Calculations on rhombohedral ReSSe (R3m, #160) with optB88-vdW yield a bulk modulus of 40 GPa.
Calculations on orthorhombic TiMoGeSi$_{3}$ (Amm2, #38) with r2SCAN yield an atomic volume of 14 Å³ per atom.
With PET-OMAD-S (machine-learned potential), we obtain for TiS (P63/mmc) (+0.75% biaxial strain in the (0001) plane) an atomic volume of 14 Å³ per atom. Experimentally, unstrained TiS (P63/mmc) has a volume of 15.18 Å³/atom (diffraction).
With HSE06, we obtain for rhombohedral Bi$_{2}$FeAlO$_{6}$ (R$\bar{3}$, #148) a net spin moment of 0.5 μB per atom.
With PBEsol, we obtain for antiperovskite La$_{3}$InN (under biaxial strain of -1% in the (001) plane) a lowest ω$_{opt}$(Γ) (< 0 if imaginary) of 77.90 cm⁻¹.
With optB88-vdW, we obtain for rhombohedral SbNbN$_{2}$Cl$_{2}$ (R3m, #160) (remark: doubtful: the gap is so narrow that the bands may be crossed or inverted) a theoretical lowest direct band-gap energy E$_{dir}$ of 0.105 eV.
Calculations on BaZrNi10 (P6/mmm) with PBEsol (remark: doubtful: it includes the strain energy of another functional's geometry) yield a ΔE$_{f}$ of 0.0 eV per atom.
With PBE, we obtain for monoclinic Ni$_{3}$Al$_{4}$ (C2/m, #12) a density of states N(E) averaged over approximately E$_{F}$ ± 0.2 eV of 0.510 states/eV per atom.
Calculations on h-BN (uniaxial strain ε = +0.8% along [11$\bar{2}$0]) with non-SCC DFTB+LJ (tight binding) yield a conduction-band effective mass of 0.58 m_e.
Calculations on rhombohedral Cd$_{3}$S$_{2}$Se (R3, #146) with PBE+D3 yield a theoretical lowest direct band-gap energy E$_{dir}$ of 0.883 eV.
With PBE, we obtain for IrCo (Pm) a lattice parameter a of 4.571 Å, a lattice constant b of 2.667 Å, a unit-cell edge length c of 6.365 Å, a D$_{calc}$ of 16.13 g/cm^3, an average nearest-neighbor distance ⟨d$_{NN}$⟩ of 2.550 Å and a β angle of the conventional unit cell of 90.33 degrees.
With PET-OMat-S (machine-learned potential), we obtain for orthorhombic TiTaSi$_{4}$ (F222, #22) (uniaxial strain ε = +3% along [100]) an atomic volume of 15 Å³ per atom.
With GLLB-SC, we obtain for trigonal ordered Sn$_{0.2}$Si$_{0.8}$C (P3m1, #156) a conduction-band effective mass of 0.35 m_e.
With PBEsol+D3(BJ), we obtain for CsCaBr2I (Pmma) a theoretical lowest direct band-gap energy E$_{dir}$ of 3.786 eV.
Calculations on Si-I with LDA yield a polycrystalline shear modulus in the Voigt-Reuss-Hill approximation of 63.21 GPa, a Young's modulus (Voigt–Reuss–Hill average) of 155.7 GPa, an elastic stiffness coefficient c$_{11}$ of 160.8 GPa, an elastic stiffness coefficient c$_{12}$ of 64.32 GPa and an elastic stiffness coefficient c$_{44}$ of 75.75 GPa. As measured, it has a shear modulus of 68.9 GPa, a Young's modulus of 160 GPa (298 K), a C11 of 165.7 GPa (cubic, single crystal), a C12 of 63.9 GPa (diamond, 300 K) and a C44 of 79.6 GPa (diamond, single crystal, pure).
With r2SCAN, we obtain for cubic ordered PtIn$_{1.25}$Ga$_{0.75}$ (P$\bar{4}$3m, #215) a ΔE$_{f}$ of -0.6 eV per atom.
Calculations on W2MoO9 (P4/mmm) with PET-OMat-S (machine-learned potential) yield a lowest ω$_{opt}$(Γ) (< 0 if imaginary) of -319.1 cm⁻¹.
Calculations on η2-AlCu (uniaxial strain ε = +1.5% along [001]) with EAM (force field) yield an atomic volume of 14 Å³ per atom. Experiment gives unstrained AlCu (C2/m) a volume of 14.03 Å³/atom (diffraction).
Calculations on tetragonal In$_{2}$AlP$_{2}$As (I$\bar{4}$m2, #119) with PBEsol yield a polycrystalline shear modulus in the Voigt-Reuss-Hill approximation of 33.41 GPa, a Young's modulus (Voigt–Reuss–Hill average) of 86.29 GPa, an elastic stiffness coefficient c$_{11}$ of 122.4 GPa, an elastic stiffness coefficient c$_{12}$ of 32.46 GPa and an elastic stiffness coefficient c$_{13}$ of 54.04 GPa.
Calculations on trigonal S (P3$_{1}$21, #152) with PBEsol yield an atomic volume of 25 Å³ per atom. In experiments on S (Fddd), the volume is 25.32 Å³/atom (diffraction).
Calculations on rhombohedral ordered Sn$_{0.5}$Ge$_{0.5}$ (R$\bar{3}$m, #166) (under biaxial strain of +1% in the (0001) plane) with LDA yield a theoretical band gap of 0.0 eV.
Calculations on rhombohedral YIn$_{2}$GaO$_{6}$ (R3, #146) with HSE06 yield a theoretical band gap of 3.5 eV.
Calculations on orthorhombic TaNbAsP (Imm2, #44) with PBEsol yield an atomic volume of 16 Å³ per atom.
With PBE+D3, we obtain for trigonal ordered Ga$_{0.5}$Al$_{0.5}$N (P3m1, #156) (under biaxial strain of +1% in the (0001) plane) a theoretical lowest direct band-gap energy E$_{dir}$ of 2.640 eV.
Calculations on IrRhAl (P3m1) with PBEsol yield an atomic volume of 14 Å³ per atom.
Calculations on cubic In$_{4}$PN$_{3}$ (P$\bar{4}$3m, #215) with PBE yield a bulk modulus of 98 GPa.
With PBE, we obtain for L12 FePd$_{3}$ (under biaxial strain of +2.4% in the (110) plane) a density of states N(E) averaged over approximately E$_{F}$ ± 0.2 eV of 0.833 states/eV per atom, an average band velocity magnitude at E$_{F}$ of 3.048 10⁵ m/s, a near-E$_{F}$ spin polarization of -46.59 %, a max. atomic spin moment m$_{s}$ of 3.398 μ_B, a strain-induced change in total energy of 15.47 meV per atom and a mean biaxial stress (tension positive) of 6.726 GPa. Experimentally, unstrained FePd3 (Cu3Au type, Pm-3m) has an ordered moment of 2.73 μB (for Fe, 300 K, neutron diffraction and magnetization).
With r2SCAN, we obtain for TiRuO3 (R3c) (at 10 GPa) an atomic volume of 10 Å³ per atom.
Calculations on trigonal HfPtSSe$_{3}$ (P3m1, #156) ([11$\bar{2}$0], [0001] shear strain component = +3%) with PBE+D3(BJ) yield a density of states N(E) averaged over approximately E$_{F}$ ± 0.2 eV of 0.109 states/eV per atom, a strain-induced change in total energy of 1.114 meV per atom and a shearing stress of 0.536 GPa.
With PBEsol, we obtain for tetragonal ScHfCu$_{2}$ (P4/mmm, #123) (uniaxial strain ε = +1% along [100]) an atomic volume of 17 Å³ per atom.
Calculations on orthorhombic HfTiV$_{2}$O$_{8}$ (Imm2, #44) with PET-OMat-S (machine-learned potential) yield a lowest ω$_{opt}$(Γ) (< 0 if imaginary) of -82.31 cm⁻¹.
Calculations on orthorhombic ordered In$_{0.5}$Al$_{0.5}$N (Pmn2$_{1}$, #31) (under biaxial strain of -1.5% in the (001) plane) with PBE yield a harmonic average of the effective mass of holes over crystal directions of 0.423 m_e, a strain-induced change in total energy of 6.353 meV per atom and a mean biaxial stress (tension positive) of -5.223 GPa.